First-principles data

We ran HSE on WBa2O5 [Pnma, no. 62] (shear strain of +1.5% between the [001] and [100] directions) and found that its calculated energy gap is 4.3 eV. When unstrained WBa2O5 (Pnma) is measured, the band gap is 3.9 eV (powder, UV-vis diffuse reflectance).